DFT results

LiCaSb [Pnma], temperature: 300, doping: 20 / a relaxation time of 10 fs in r²SCAN with spin-orbit coupling / power factor S²σ at optimal electron doping at 300 K for a relaxation time of 10 fs 13.5 μW/(cm K²) / p-type PF_max (300 K, τ = 10 fs) 2.3 μW/(cm K²)
CsSnBr3 [Im-3] / HSE / calculated smallest direct band-gap energy Eg,dir 0.92 eV
BaSi (barium monosilicide) [Cmcm] / r²SCAN / incompressibility 35 GPa
Mo3Sb [Pm-3n] / r²SCAN / E_form 0.10 eV atom⁻¹
Be6Li2K3F17 [R3], orbitals: Be F K Li / r²SCAN+rVV10 / proportion of lithium s states at the top of the valence band of a free-standing single layer 0.0 % / Be s contribution to the monolayer conduction band minimum 5 % / proportion of beryllium p states at the bottom of the conduction band of a free-standing single layer 3 % / F s contribution to the monolayer conduction band minimum 17 % / proportion of fluorine p states at the bottom of the conduction band of a free-standing single layer 2 % / K s contribution to the monolayer conduction band minimum 58 %
ScPtGa [P-62m] / r²SCAN / E_form -1.15 eV atom⁻¹
Cu5LaAs3 [Cmcm] / r²SCAN / calculated energy gap 0.00 eV
ordered Ge0.5Si0.5H3Br [Pc] / r²SCAN+D4 / D_calc 2.54 g/cm3
TaZrC2 [R-3m] / r²SCAN / shear modulus 209 GPa / elastic modulus 503 GPa
NbFeI6 [P-31m] / r²SCAN+U+rVV10 (remark: the magnetic order is undecided) / maximum local moment m_max 3.64 μB
FeCr2S4 (iron chromium sulfide) [P-3m1] / GGA-PBE / maximum local moment m_max 2.75 μB / μ0M 0.19 T / absolute value of the spin polarization at EF 95 % / lowest energy among non-FM spin configurations, referenced to FM -193 meV per magnetic atom; vs experiment: FeCr2S4 (Fd-3m): ordered moment = 4.2 μB (powder, for Fe, neutron diffraction); FeCr2S4 (spinel, Fd-3m): saturation moment per atom = 0.214 μB
SrCaSn [Pnma] / HSE / atomic volume 35.2 Å³ per atom; vs experiment: volume = 35.12 Å³/atom (diffraction)
Sm4Mg14Ni3Cd3 [Pm] / r²SCAN (remark: 4f moments left out) / net magnetization 0.00 Bohr magnetons per atom
AgCsBr3 [I4/mmm] / HSEsol / atomic volume 32.1 Å³ per atom
Pb3Na4O8 [R-3m] / r²SCAN / D_calc 6.80 g/cm3 / crystal binding energy relative to isolated atoms 3.66 eV atom⁻¹
SnZrF6 [R-3] / r²SCAN+U / atomic volume 20.7 Å³ per atom; vs experiment: SnZrF6 (P2/c): volume = 13.83 Å³/atom (295 K, diffraction)